* thortveitite-type In2Ge2O7 [C2/m], -2.4% biaxial strain in the (100) plane: TM cell volume per atom 12.7 Å^3/atom [observed: unstrained In2Ge2O7 (C2/m): volume = 12.73 Å³/atom (300 K, diffraction)]
* orthorhombic Mn3Al5 [Cmmm]: DFT-PBEsol formation energy -0.19 eV per atom
* Lu2NBi [P4/nmm], at 8 GPa: DFT-r2SCAN unit-cell parameter a 4.334 Å, c 8.542 Å, ρ 11.86 g/cm^3, average nearest-neighbor distance ⟨dNN⟩ 2.397 Å, shortest N–X distance (X in the first shell) 2.130 Å, largest N–ligand distance in the first coordination shell 2.261 Å
* tetragonal NbMn2Fe [P4/mmm], on the lattice of NbRu2Fe: rVV10 orbital magnetic moment μL of the most magnetic species 0.069 μB
* TiTaFeCo [F-43m], -1% biaxial strain in the (001) plane: DFT-r2SCAN cell volume per atom 13.7 Å^3/atom
* orthorhombic AuInS2 [Pna21]: DFT-PBEsol (remark: doubtful: two programs disagree under PBEsol) extinction coefficient k at 589 nm 0.415
* LaY4AlO9 [Cm]: DFT-PBEsol formation energy -3.51 eV per atom
* monoclinic FeV2TeSe5 [Cm]: vdW-DF2 electronic density of states near the Fermi level (within about 0.2 eV) 0.484 states/eV per atom, DOS spin polarization near EF -37.24 %, largest on-site spin moment 2.218 μB
* tetragonal Ni3Co4Al [P4/mmm], on the lattice of Ti3Co4Al: DFT-r2SCAN electronic density of states near the Fermi level (within about 0.2 eV) 1.010 states/eV per atom, DOS spin polarization near EF -69.46 %, largest on-site spin moment 1.914 μB
* tetragonal Au4Bi3Sb [I4/mmm]: PET-OMat-S (machine-learned potential) cell volume per atom 25.6 Å^3/atom
* Li2BaGeSTeSe2 [Cm]: HSEsol calculated Eg 1.89 eV
* rhombohedral In3Al2As2Sb3 [R3m], -1% biaxial strain in the (0001) plane: DFT-PBEsol cell volume per atom 29.3 Å^3/atom
* monoclinic InSb2Se4 [Cm], R3m order: OFR2 electronic density of states near the Fermi level (within about 0.4 eV) 0.382 states/eV per atom
* rhombohedral MgY2Te4 [R-3m], on the lattice of MgBi2Te4: DD-r2SCANH calculated Eg 2.02 eV
* monoclinic Ti5Rh [C2/m]: PET-MAD-S 1.6 (machine-learned potential) cell volume per atom 16.3 Å^3/atom
* hexagonal ReCoGe [P-62m]: PET-OMat-S (machine-learned potential) bulk modulus B 230 GPa